{"compound": "SrAg5", "space_group": "P6/mmm", "system": "biaxially strained by +3% in the (11-20) plane", "measured": "unstrained SrAg5 (P6/mmm): volume = 21.47 Å³/atom (diffraction)", "method": "CHGNet 0.3.0 (machine-learned potential)", "volume [Å³/atom]": 23.1}
{"compound": "Cu2ZrS3", "space_group": "C2/m", "method": "AM05", "volume [Å³/atom]": 18.3}
{"compound": "Cs2TiBr4Cl2", "space_group": "I4/mmm", "method": "r2SCAN", "volume [Å³/atom]": 33.9}
{"compound": "Na2Hf2O5", "space_group": "C2/m", "system": "+1.5% uniaxial strain parallel to [100]", "method": "r2SCAN", "volume [Å³/atom]": 16.6}
{"compound": "BaSrNb2O6", "space_group": "Fm-3m", "system": "at 7.5 GPa", "method": "SOGGA", "volume [Å³/atom]": 12.7}
{"compound": "ordered MgAu2Se2.5S1.5", "space_group": "P1", "method": "PBEsol0", "volume [Å³/atom]": 20.4}
{"compound": "NbW3", "space_group": "Immm", "method": "HISS", "volume [Å³/atom]": 16.1}
{"compound": "RbCdIrBr4Cl2", "space_group": "C2", "method": "PBEsol", "volume [Å³/atom]": 32.2}
{"compound": "NaAgCl2", "space_group": "P-4m2", "method": "PBEsol", "volume [Å³/atom]": 27.1}
{"compound": "Si3Ge2Sn", "space_group": "P3m1", "system": "-1.6% uniaxial strain parallel to [0001]", "method": "SCAN+rVV10", "volume [Å³/atom]": 22.6}
{"compound": "SbSeS", "space_group": "Cm", "method": "rev-vdW-DF2", "volume [Å³/atom]": 27.4}
{"compound": "TaInS2", "space_group": "P-6m2", "system": "+2.4% uniaxial strain parallel to [0001]", "method": "PBEsol", "volume [Å³/atom]": 20.7}
{"compound": "YZrIn4", "space_group": "F-43m", "method": "AM05", "volume [Å³/atom]": 22.9}
{"compound": "ZrTiCo2Cu2In2", "space_group": "P-4m2", "method": "MACE-MPA-0 (machine-learned potential)", "volume [Å³/atom]": 15.3}
{"compound": "V2CGe", "space_group": "C2/m", "method": "SevenNet-0 (machine-learned potential)", "remark": "doubtful", "volume [Å³/atom]": 12.0}
{"compound": "ordered Ga0.25Al0.75N", "space_group": "Amm2", "system": "+1% uniaxial strain parallel to [100]", "method": "PET-MAD-S 1.6+D3(BJ) (machine-learned potential)", "volume [Å³/atom]": 10.6}
{"compound": "ordered Sr1.75Ca0.25P", "space_group": "R3m", "method": "WC", "volume [Å³/atom]": 38.2}
{"compound": "BaSnF6 (barium hexafluorostannate)", "space_group": "R-3m", "method": "optPBE-vdW", "volume [Å³/atom]": 15.7}
{"compound": "Mg3Pt6CoNi2", "space_group": "C2/m", "method": "r2SCAN", "volume [Å³/atom]": 14.2}
{"compound": "Sn3Te2Se", "space_group": "R32", "method": "PET-OMat-S (machine-learned potential)", "volume [Å³/atom]": 31.5}
{"compound": "L10 MnPd", "space_group": "P4/mmm", "system": "+1% uniaxial strain along [001]", "measured": "unstrained MnPd (P4/mmm): volume = 14.84 Å³/atom (diffraction)", "method": "HSE06", "volume [Å³/atom]": 15.5}
{"compound": "galena (lead sulfide)", "measured": "volume = 25.91 Å³/atom (150 K, diffraction)", "method": "LDA", "volume [Å³/atom]": 24.9}
{"compound": "CdP2 (cadmium diphosphide)", "space_group": "Pna21", "measured": "volume = 23.07 Å³/atom (diffraction)", "method": "PBEsol", "remark": "doubtful: two programs disagree under PBEsol", "volume [Å³/atom]": 22.8}
{"compound": "TiCo4Al3", "space_group": "I4/mmm", "method": "EAM (force field)", "volume [Å³/atom]": 13.5}